Computed values

formula	space group	case	measured	functional	result
Li2SrGeSe4	I-42m, No. 121	at 0.5 GPa	-	HSE06	calculated smallest direct gap 2.257 eV; median energy of the optical transitions 6.640 eV
Cs2NaSmCl6	Fm-3m	-	-	SCAN+rVV10	formation energy -2.36 eV/atom
TiSe2	Pbcn	-	TiSe2 (1T, normal state (1x1x1), P-3m1): band gap 0.07 eV (300 K, earlier equilibrium experiments)	PBEsol	calculated band gap 0.00 eV
Cs2RhCl4IBr	I4mm, No. 107	-	-	PBEsol+DMFT	largest lasting moment of a d shell in the paramagnet 0.625 μB; largest instantaneous moment of a d shell 1.364 μB